DFT results

GW (G₀W₀@PBE) gives lanthanum tantalate in P$\bar{4}$m2, No. 115 a calculated energy band gap of 3.16 eV.
PBE0@PBE predicts that CdGeBr6 in R3 has a calculated energy band gap of 3.02 eV.
GGA-PBE predicts that CsLiClI in R3m has a calculated energy band gap of 3.66 eV.
GLLB-SC predicts that MgZnSc4O8 in F-43m (+2.4% uniaxial strain along [001]) has a calculated energy band gap of 6.50 eV.
HSE gives wurtzite AlSb in P63mc a calculated energy band gap of 1.69 eV. As measured, AlSb (sphalerite, F-43m) has a band gap of 1.58 eV (300 K, indirect).
HSE06@PBE predicts that a sheet of WMoS4 (+0.75% biaxial strain in its plane) has a calculated energy band gap of 2.15 eV.
r2SCAN+rVV10 gives β-molybdenum ditelluride (biaxial ε$_∥$ = -2.4%, (001) plane) a calculated energy band gap of 0.00 eV. Experimentally, MoTe2 (1T', P21/m) has an optical gap of 0.06 eV (monolayer, mechanically exfoliated, approximate, FTIR absorption).
LDA+U predicts that FeMnC$_2$O$_6$ in R$\bar{3}$, No. 148 has a calculated energy band gap of 0.00 eV.
LDA gives Pt$_6$GeSi$_2$ in P$\bar{6}$, No. 174 a calculated energy band gap of 0.00 eV.
GGA-PBEsol predicts that Cs5Ag3 in P3m1 has a calculated energy band gap of 0.00 eV.
r²SCAN gives GeSi5 in C2/m (-3% uniaxial strain along [010]) a calculated energy band gap of 0.20 eV.
HSE06@PBE predicts that beta-silicon nitride in P6$_3$/m, No. 176 (biaxial ε$_∥$ = -2.4%, (0001) plane) has a calculated energy band gap of 5.32 eV. In the lab, unstrained Si3N4 (amorphous) shows a band gap of 5.0 eV (approximate value).
r2SCANh gives Mg3Sb2 in P-3m1 (on the lattice of Mg3Bi2) a calculated energy band gap of 0.88 eV. Experimentally, unstrained Mg3Sb2 (hexagonal, P-3m1) has a band gap of 0.82 eV.
rev-vdW-DF2 predicts that ordered MoS$_{1.25}$Se$_{0.25}$Te$_{0.5}$ in P3m1, No. 156 (under an applied pressure of 2 GPa) has a calculated energy band gap of 0.00 eV.
r²SCAN predicts that otavite (CdCO3) in R-3c (-3.6% biaxial strain in the (10-10) plane) has a calculated energy band gap of 3.53 eV.
GGA-PBE gives stishovite (SiO2) in P42/mnm (at 9 GPa) a calculated energy band gap of 5.49 eV. Measurements on SiO2 (P42/mnm) at ambient pressure find an optical gap of 8.75 eV (single crystal, 290 K, optical absorption threshold).
GGA-PBEsol predicts that ThCr2Si2-type SrCo2P2 in I4/mmm has a calculated energy band gap of 0.00 eV.
HSE06@PBE gives calcium cyanamide in R$\bar{3}$m, No. 166 ([0001]–[1$\bar{1}$00] shear strain: +3%) a calculated energy band gap of 4.75 eV.
GW (G₀W₀@PBEsol) gives wurtzite germanium carbide in P6$_3$mc, No. 186 (under an applied pressure of 4.5 GPa) a calculated energy band gap of 3.20 eV.
HSE06@PBE predicts that ordered WS$_{0.75}$Se$_{1.25}$ in P3m1, No. 156 (+2.25% strain applied along the [0001] axis) has a calculated energy band gap of 1.28 eV.
GW (G₀W₀@PBE) gives yttrium tantalate in P$\bar{4}$m2, No. 115 (under an applied pressure of 4 GPa) a calculated energy band gap of 3.68 eV. In experiments on YTaO4 (phase not stated) at ambient pressure, the optical gap is 5.0 eV (luminescence excitation spectrum).
PBE0@PBE predicts that BaBPF$_{10}$ in P$\bar{6}$2m, No. 189 has a calculated energy band gap of 10.50 eV.
GGA-PBE gives MoTaV$_2$O$_8$ in Cmmm, No. 65 (-0.75% strain applied along the [100] axis) a calculated energy band gap of 0.00 eV.
PBE+D3(BJ) predicts that NbFeS$_4$ in P$\bar{6}$m2, No. 187 (AFM, alternating (0001) planes) has a calculated energy band gap of 0.00 eV.